Calculated properties

## CsRb3H4Se4 in P1, -1% uniaxial strain along [100]
HSE06 results
calculated electronic band gap: 3.64 eV

## tetragonal AuBr (aurous bromide) in I41/amd
HSE06@PBE results
calculated electronic band gap: 2.64 eV

## triclinic PdLaO4 in P-1
HSE06 results
remark: doubtful: the run may have ended in a false, metastable or unconverged electronic or spin state
calculated electronic band gap: 0.00 eV

## ZnV2O6 in C2, +0.75% biaxial strain in the (100) plane
HSE06 results
calculated electronic band gap: 4.10 eV
lab value: unstrained ZnV2O6 (C2/m): band gap = 2.09 eV (powder, diffuse reflectance)

## hexagonal AlTa in P-6m2
HSE12s+SOC results
calculated electronic band gap: 0.00 eV
lab value: AlTa (phase not stated): band gap = 0 eV (metallic, no gap)

## LiGaSSe in I212121, -3% biaxial strain in the (010) plane
mBJ results
calculated electronic band gap: 3.85 eV

## ScAlB4 in Pmmm
PBEsol results
calculated electronic band gap: 0.00 eV

## trigonal Sn2ZrS4Se2 in P3m1, +3% axial strain along [11-20] at fixed cross-section
rVV10 results
calculated electronic band gap: 0.55 eV